Calculated properties

DFT-PBEsol run on rutile TiO2 (P42/mnm) finished: elastic constant C44 = 120.1 GPa, Poisson's ratio (Hill average) = 0.289, longitudinal speed of sound in a polycrystal = 9.391 km/s, transverse speed of sound in a polycrystal = 5.118 km/s, elastic Debye temperature = 780.5 K; vs observed: C44 = 124.4 GPa (rutile, single crystal, 298 K, adiabatic), Poisson's ratio = 0.28 (rutile), longitudinal speed of sound = 9.26 km/s (Voigt-Reuss-Hill average of measured elastic constants), transverse speed of sound = 5400 m/s (rutile, average value), Debye temperature = 760 K (rutile)
DFT-HSE06 run on AuPt₂Te₃ (P3̄m1) finished: density of states within about 0.4 eV of the Fermi level = 0.293 states/eV per atom
DFT-HSE06 run on MnFeCoNi (P3m1), (11-20) surface, 4.9 Å film finished: computed band gap = 0.00 eV
DFT-PBEsol run on Au₃Bi₂In₂ (C2/m) finished: lowest optical phonon at the zone centre (negative if imaginary) = 14.35 cm⁻¹
DFT-r2SCAN run on GeSi₁₃ (P1), neutral Ge-on-Si antisite defect (site 4 of 7), supercell of 42 atoms, under germanium-rich conditions finished: defect formation energy = 0.04 eV
DFT-r2SCAN run on BaPtZn (P6₃/mmc), (112̄0) surface, 4.4 Å thick finished: mean distance to the nearest neighbour = 2.700 Å, distance between the film's outermost nuclei = 3.081 Å, shortest distance between two atoms = 2.461 Å
PET-OMat-S (machine-learned potential) run on TiRuPtAl (P4mm) finished: shear modulus (Hill average) = 78.06 GPa, Young's modulus (Hill average) = 206.7 GPa, elastic constant C11 = 265.4 GPa, elastic constant C12 = 173.8 GPa, elastic constant C13 = 138.9 GPa, elastic constant C33 = 327.5 GPa
DFT-HSE06 run on BaPtGa3 (C2/c), Li substituting for Ga (5-fold site), 1 in 18 finished: substitution energy = 0.86 eV